GGA-PBEsol gives MgAgAlTe3 [Cm, No. 8] an E_form of -0.45 eV atom⁻¹.
HSE gives ZrSn3S7Se [P3m1] a conduction-band effective mass of 0.55 m_e.
r²SCAN predicts that nine-layer rhombohedral barium ruthenate has an average volume per atom of 13.7 Å³/atom. Experiment gives it a volume of 13.78 Å³/atom (diffraction).
rev-vdW-DF2 gives CdZn5STe5 [Cm, No. 8] an E_form of -0.55 eV atom⁻¹.
CHGNet 0.3.0 (machine-learned potential) gives Ba6InGaO10 [I-42m, No. 121] ((001) plane strained biaxially by +3%) a ΔE vs. the undeformed cell of 7.183 meV per atom and an avg. in-plane stress (+ = tension) of 2.002 GPa.
HSE gives NaBVO4 [I-4, No. 82] an average volume per atom of 12.2 Å³/atom.
WC gives Y2Co4SiGeAs2 [Amm2, No. 38] a density of electronic states g(E) within roughly 0.4 eV on either side of the Fermi level of 0.632 states/eV per atom, a spin polarization near EF of 10.53 % and a largest single-site spin moment (m_max) of 0.609 μ_B.
PET-MAD-S 1.6 (machine-learned potential) predicts that Ga3AlNSb3 [Pm] has an elastic Debye temperature θD of 272.3 K.
HSE gives PtAlO2 [R-3m, No. 166] an E_form of -2.11 eV atom⁻¹.
GFN1-xTB (tight binding) predicts that Ag2PbBr4 [C2/m, No. 12] ((010) plane strained biaxially by +0.75%) (remark: doubtful: it relaxed to a cell whose proportions differ from the given one's by over 8%; without LO-TO splitting) has a highest optical phonon frequency at Γ of 176 cm⁻¹.
SOGGA gives Sr4SnTe5 [R-3m] (remark: doubtful) a conduction-band effective mass of 0.24 m_e.
GGA-PBEsol predicts that In2AlGaB2Sb6 [P1, No. 1] has an average volume per atom of 26.3 Å³/atom.
r²SCAN gives SrCO3 [R3m] (-0.75% uniaxial strain along [0001]) (remark: without LO-TO splitting) a highest optical phonon frequency at Γ of 1436 cm⁻¹. In the lab, unstrained SrCO3 (Pnma) shows a highest zone-centre phonon of 1546 cm⁻¹ (298 K, Raman spectroscopy).
r²SCAN+rVV10+SOC gives MgSnSSe [C2/m, No. 12] an average volume per atom of 22.5 Å³/atom.
N12 predicts that lithium zinc arsenide [P4/nmm, No. 129] has an elastic Debye temperature θD of 306.8 K.
GGA-PBEsol predicts that AgTl2GaF6 [P-3m1] has an average volume per atom of 18.5 Å³/atom.
HSE predicts that TlTaF6 [R-3m, No. 166] (remark: doubtful) has a c-axis lattice parameter of 8.252 angstrom.
MACE-MPA-0 (machine-learned potential) gives AgInI4 [I-4, No. 82] a C44 of 5.23 GPa, a Voigt-Reuss-Hill Poisson ratio ν_VRH of 0.271, an aggregate compressional wave velocity VP of 1.382 km s⁻¹, a polycrystalline transverse sound velocity of 0.775 km s⁻¹ and an elastic Debye temperature θD of 70.83 K.
r²SCAN+D4 gives zinc blende ZnS (+2% strain along the [001] axis, no transverse cell relaxation) (remark: without LO-TO splitting) a highest optical phonon frequency at Γ of 271 cm⁻¹. In the lab, unstrained ZnS (F-43m) shows a highest zone-centre phonon of 277 cm⁻¹ (Raman scattering at room temperature).
GGA-PBEsol gives Ru2Al [P-3m1, No. 164] (same cell size and shape as Cu2Al) a total magnetic moment per atom of 0.29 μB per atom.
PBEsol+U predicts that CeIr [P6_3/mmc, No. 194] has an average volume per atom of 22.4 Å³/atom.
MACE-MPA-0 (machine-learned potential) predicts that Zr4Au [I4/mmm, No. 139] has a C44 of 57.82 GPa, a Voigt-Reuss-Hill Poisson ratio ν_VRH of 0.368, an aggregate compressional wave velocity VP of 4.225 km s⁻¹, a polycrystalline transverse sound velocity of 1.930 km s⁻¹ and an elastic Debye temperature θD of 231.1 K.
SevenNet-l3i5 (machine-learned potential) gives CoAl5 [I4/mcm, No. 140] an arithmetic mean of the Voigt and Reuss shear moduli of 33.89 GPa, a polycrystalline Young's modulus (Hill) of 90.84 GPa, a C11 of 134.2 GPa, a C12 of 75.33 GPa, a C13 of 61.03 GPa and a C33 of 195.4 GPa.
r²SCAN predicts that Ca2AuMg [P4/mmm] has an average volume per atom of 26.2 Å³/atom.
r²SCAN gives K2Ca2BiAs [P4mm, No. 99] (+1.5% biaxial strain parallel to (001), zero out-of-plane strain) a computed E_gap of 1.45 eV.
HSE gives PbGe3 [R-3m, No. 166] (same cell size and shape as SnGe3) a density of electronic states g(E) within roughly 0.2 eV on either side of the Fermi level of 0.054 states/eV per atom.
PET-OMAD-S (machine-learned potential) predicts that MgZnO2 [Cmmm] (+0.75% biaxial strain in the (001) plane) has an average lattice thermal conductivity at 300 K of 25.88 W/mK and a κl,avg (300 K, no isotope scattering) of 27.37 W/mK.
optB88-vdW gives NiSnGe [F-43m] a density of electronic states g(E) within roughly 0.2 eV on either side of the Fermi level of 0.416 states/eV per atom, an average vF of 7.948 10⁵ m/s, an arithmetic mean of the Voigt and Reuss shear moduli of 23.48 GPa, a polycrystalline Young's modulus (Hill) of 64.81 GPa, a C11 of 138.0 GPa and a C12 of 65.94 GPa.
GGA-PBEsol predicts that NbNi2Sn [Fm-3m, No. 225] has a density of electronic states g(E) within roughly 0.2 eV on either side of the Fermi level of 0.590 states/eV per atom, an average vF of 3.978 10⁵ m/s, a polarization-averaged intraband plasma energy of 4.449 eV and a direction-averaged ρλ of 10.90 10⁻¹⁶ Ω m².
r²SCAN+D3(BJ) predicts that AsSCl [P3m1, No. 156] (same cell size and shape as SbSCl) (remark: without LO-TO splitting) has a highest optical phonon frequency at Γ of 281 cm⁻¹.
rVV10 gives TeSe2 [C2/m, No. 12] (+1% axial strain in the [001] direction) an average volume per atom of 28.6 Å³/atom.
GGA-PBEsol gives AgZn2AlSe4 [I-42m, No. 121] (remark: doubtful) an average ε∞ of 7.538, an average lattice thermal conductivity at 300 K of 3.644 W/mK, a basal-plane (⊥ c) lattice thermal conductivity at T = 300 K of 3.761 W/mK, a c-axis κ_lat at 300 K of 3.409 W/mK, a κl,avg (300 K, no isotope scattering) of 3.692 W/mK and a n_avg (long-wavelength limit, mean over directions) of 2.745.